Calculated properties

We ran HSE06 on the (0 1 0) surface plane of Sr3InAlSi2 (Imm2) (d_slab = 4.8 Å) and found that its work function is 2.41 eV.

When Ag on the Cu site (AgCu) in copper niobate (P-1) (1/4 substitution) is calculated with HISS (remark: not the ground state; doubtful), the computed widest gap near the Fermi level is 3.115 eV. Experimentally, CuNb2O6 (phase not stated) has a band gap of 1.9 eV (powder, p-type, solution combustion synthesis, calcined at 600 C).

We ran r2SCAN on the (1 1 0) surface plane of FeCoPt4Ni4 (P4mm) (d_slab = 7.5 Å) and found that its work function is 5.08 eV.

We ran WC on a neutral H interstitial in Ge9Si (I-4) (40-atom cell, Si-rich) (remark: doubtful: it includes the strain energy of another functional's geometry) and found that its formation energy is 1.32 eV.

When a neutral H interstitial defect (H(i)) in MgIn2HfO6 (R3) (simulation box of 40 atoms) is calculated with r2SCAN, the largest shift of a host atom is 0.268 Å.

We ran r2SCAN on F on the N site (FN) in HfZr2N (R-3m) (1/7 substitution) and found that its lattice constant a is 3.244 Å, its lattice constant c is 23.66 Å, its mean distance from the doped site to its 6 nearest neighbours is 2.411 Å and its change in volume per atom is 0.569 %.

We ran PBEsol on the (10-11) surface of IrRhPd (P-3m1) (9.2 Å film) and found that its surface energy is 2.39 J/m².

When Mg3Cd4S6Se (Cm) is calculated with r2SCAN, the lattice constant a is 13.64 Å, the lattice constant b is 4.119 Å and the lattice constant c is 12.32 Å.

We ran SOGGA11 on WCo2Ga (P4/mmm) and found that its density of states within about 0.4 eV of the Fermi level is 0.636 states/eV per atom.

When the (0 1 0) surface plane of CsBeBr3 (Cmc2_1) (d_slab = 7.1 Å) is calculated with r2SCAN, the surface energy is 0.09 J/m².

When the neutral As vacancy (VAs) (site 5 of 7) in In6Ga2As7Sb (Cm) (simulation box of 48 atoms) is calculated with mBEEF, the computed gap between filled and empty levels is 0.000 eV.

When Br on the Te site (BrTe) (next to 2 Be and 2 Zn) in BeZn3Te4 (P-4m2) (1/16 substitution) is calculated with PBEsol, the substitution energy is 1.06 eV.

We ran r2SCAN on Sb substituting for Cd in Cd2GeAs4 (Pnma) (1 in 8) and found that its lattice constant a is 7.219 Å, its lattice constant b is 7.477 Å, its lattice constant c is 13.02 Å, its mean distance from the doped site to its 4 nearest neighbours is 2.816 Å and its change in volume per atom is 1.148 %.

When a neutral C interstitial defect (C(i)) in MgZr3Pd12 (P4/mmm) (32-atom supercell, referenced to the pure elements) is calculated with MS1 (remark: doubtful: it includes the strain energy of another functional's geometry), the formation energy is 2.60 eV.

When a (10-10)-oriented film of CsVMo2O8 (approximately 15 Å thick, with W on the outermost Mo sites) is calculated with HISS, the electron affinity is 3.67 eV.

When W on the Ta site (WTa) in SbTaO4 (Pnna) (1/8 substitution) is calculated with r²SCAN+rVV10, the computed widest gap near the Fermi level is 2.304 eV and the computed gap between filled and empty levels is 0.188 eV. Measurements on undoped SbTaO4 (Pna21) find a band gap of 3.7 eV (powder, diffuse reflectance).